{"formula": "Ni3Fe", "sg": "I4/mmm", "case": "+2.4% biaxial strain in the (001) plane, other dimensions held", "xc": "PBEsol", "net moment [μB/atom]": 1.1, "observed": "unstrained Ni3Fe (Pm-3m): saturation moment per atom = 1.183 μB (magnetic induction)"}